DFT results

ordered MoSe0.5Te1.5, sheet, +1% uniaxial strain in its plane, at right angles to a shortest lattice vector | r2SCAN (remark: doubtful) | ionization energy: 4.94 eV
Cd2Hg2SeSTe2 (Pmm2), -0.75% biaxial strain in the (010) plane | PET-MAD-S 1.6 (machine-learned potential) | energy relative to the unstrained cell: 0.817 meV/atom | mean in-plane stress, positive in tension: -0.544 GPa
Mg4TeSe3 (P-43m) | PBEsol | electron effective mass: 0.21 electron masses
lanthanum yttrium lutetium oxide (La2YLuO6) (P21/c), +3% biaxial strain in the (001) plane, other dimensions held | PBE | mean distance to the nearest neighbour: 2.296 Å | shortest distance from O to its first shell of neighbours: 2.253 Å | longest distance from O to its first shell of neighbours: 2.614 Å
In5PAs3Sb (Cm) | r2SCAN | volume: 29.2 Å³ per atom
cobalt zinc oxide (CoZn2O3) (Cm) | r2SCAN | magnetic moment: 0.00 μB per atom
Cd3SeTe2 (P3m1) | Stillinger-Weber (force field) | elastic constant C44: 20.84 GPa | Poisson's ratio (Hill average): 0.288 | longitudinal speed of sound in a polycrystal: 3.613 km/s | transverse speed of sound in a polycrystal: 1.972 km/s | elastic Debye temperature: 206.7 K
cesium sodium iron fluoride (Cs2NaFeF6) (Fm-3m), -4.5% biaxial strain in the (001) plane | mBJ | largest spin moment on one atom: 4.272 μB
strontium mercury cadmium germanide (Sr4HgCdGe2) (R-3m), -3% biaxial strain in the (11-20) plane | PBEsol | energy relative to the unstrained cell: 14.80 meV/atom | mean in-plane stress, positive in tension: -2.865 GPa
ordered In0.625Ga0.375 (Pmmm), +4.5% shear strain between [001] and [010] | PET-MAD-S 1.6 (machine-learned potential) | energy relative to the unstrained cell: 0.873 meV/atom | shear stress: 0.251 GPa
NbTeF2 (P4/mmm) | PBEsol | lowest optical phonon at the zone centre (negative if imaginary): 69.87 cm⁻¹
cubic perovskite SrCoO3 (Pm-3m) | vdW-DF-C09 | magnetic moment: 0.49 μB per atom; vs observed: net moment 0.5 μB/atom (on a bulk sample)